compound  space group  theory  V/N [A^3/atom]  experimental value
InGa3Al2As5N  Cm  WC  21.7  -
CoRh  P6̄m2, no. 187  DFT-PBE  12.9  -
Al₃Mg₅  Amm2, no. 38  DFT-PBE  20.1  -
ilmenite SnCdO₃  R3̄, no. 148  DFT-PBEsol  13.0  -
Ga₃Sb₂P  Imm2, no. 44  r2SCAN+D3(BJ)  25.3  -
rocksalt CaO  Fm3̄m, no. 225  rigid-ion Morse (force field)  13.6  volume 13.95 Å³/atom (298 K, diffraction)
sphalerite ZnTe  -  DFT-PBEsol  28.0  volume 28.22 Å³/atom (diffraction)
NiPtIr₂Si₄  Pm, no. 6  DFT (LDA)  13.7  -
beta-HgS  F4̄3m, no. 216  DFT-PBE  27.2  volume 25.05 Å³/atom (diffraction)
TiO₂  P6₃/mmc, no. 194  DFT-PBEsol  24.2  TiO2 (P42/mnm): volume 10.41 Å³/atom (diffraction)
GaCoNa₂O₄  C2/m, no. 12  r2SCAN+rVV10  9.6  -
ordered Zr₀.₂₅Ti₀.₇₅Re₂  P3m1, no. 156  PET-OMat-S (machine-learned potential)  16.7  -
AlInAsSb  Pm, no. 6  PET-MAD-S 1.6 (machine-learned potential)  28.7  -
BiNaO₂  I4₁/amd, no. 141  DFT-PBE  15.3  BiNaO2 (C2/c): volume 15.60 Å³/atom (diffraction)
NiPt  R-3m  SevenNet-0 (machine-learned potential)  13.5  -
Pb3ZrTi2O9  Pm  DFT (LDA)  12.7  -
CaMg3Te8  R-3  SevenNet-0 (machine-learned potential)  31.4  -
ZnCd₂S₃  P3m1, no. 156  DFT-PBE  23.9  -
Co3Si  P63/mmc  MACE-MPA-0 (machine-learned potential)  10.7  -
M'-TaYO₄  P2/c, no. 13  PET-OMat-S (machine-learned potential)  12.6  volume 12.25 Å³/atom (diffraction)
cubic ZrBaO₃  -  PET-OMAD-S (machine-learned potential)  14.6  volume 14.73 Å³/atom (diffraction)
TaNSe  P4/nmm, no. 129  DFT-PBEsol  13.7  -
PtHfS₂Se₂  Pm, no. 6  r2SCAN+D3(BJ)  21.8  -
4H-Cu  P63/mmc  EAM (force field)  11.8  Cu (Fm-3m): volume 11.49 Å³/atom (180 K, diffraction)